Compound	Symmetry	System	lab value	Method	Result
zinc-blende ZnSe	-	-	-	GGA-PBEsol	PBEsol temperature derivative of pressure at constant volume and 300 K 1.43 MPa/K; absolute value of the temperature derivative of pressure at constant volume and 300 K, calculated with PBEsol 1.43 MPa/K
Ag2ZrBr6	R-3	-	-	DD-r2SCANH with spin-orbit coupling	calculated E_g 3.72 eV
CuZn3	Cmcm, no. 63	-	-	r²SCAN	ρ 8.18 g/cm³; decomposition energy (negative if stable) 15 meV atom⁻¹; cohesive energy 2.14 eV atom⁻¹; electronic density of states at the Fermi level N(E_F) 0.21 per eV per atom
RhTeCl	C2/m, no. 12	-	band gap 0.7 eV (295 K, transmission EELS excitation onset)	HSE	calculated lowest direct bandgap 1.93 eV
calcium imide	Pmmn, no. 59	-	-	HSE	calculated lowest direct bandgap 2.81 eV
Be(SeCN)2	Fdd2, no. 43	-	-	r²SCAN	ε_∞ 3.01
MgCuGe	Pnma, no. 62	-	-	r2SCAN+rVV10	flat-surface absorptance averaged over the solar spectrum 40 %; quasi-static Q_LSPR (−ε_1/ε_2) at 633 nm 0.09; reflectance at 633 nm 47 %; visible light transmittance of a film 10 nm thick 31 %; polarization contrast in reflectance at 633 nm 29 points; ⟨ε_2^inter⟩ (λ = 800–2500 nm) 33.4
Be2PtSe3	P-4m2, no. 115	temperature: 300	-	r²SCAN	maximum directional lattice thermal conductivity at 300 K from the Boltzmann transport equation with r2SCAN 39.09 W m⁻¹ K⁻¹; lattice thermal conductivity along the least conductive direction at 300 K (r2SCAN) 9.75 W m⁻¹ K⁻¹; lattice thermal conductivity anisotropy κ_max/κ_min at 300 K (r2SCAN) 4.0; mean κ_lat at 300 K with no phonon–isotope scattering (r2SCAN phonon BTE) 35.18 W m⁻¹ K⁻¹; mean phonon Γ/ω (r2SCAN, 300 K) 0.3 %; fractional contribution of intermode tunnelling to κ_ph at T = 300 K from the phonon Boltzmann equation in r2SCAN 0.0 %
α-lithium metaborate	-	-	-	r²SCAN	ε_∞ 2.55
AgBr2	C2/m, no. 12	-	-	vdW-DF3-opt2	formation energy -0.23 eV atom⁻¹
olivine-type Ca2GeS4	-	-	density 2.58 g/cm³ (orthorhombic)	r2SCAN+rVV10	ρ 2.66 g/cm³; decomposition energy (negative if stable) -21 meV atom⁻¹; cohesive energy 4.58 eV atom⁻¹
rock-salt zinc telluride	Fm-3m, no. 225	-	-	r2SCAN+rVV10, from the optical spectrum	plasma frequency of the Drude term 4.88 eV